C6H2Cl4InN2S4 (Cmcm): theory against experiment

### Volume
| source | value | notes |
|---|---|---|
| expt. | 17.37 Å³/atom | 298 K, diffraction |
| r2SCAN+rVV10 | 16.83 Å³/atom | calculated |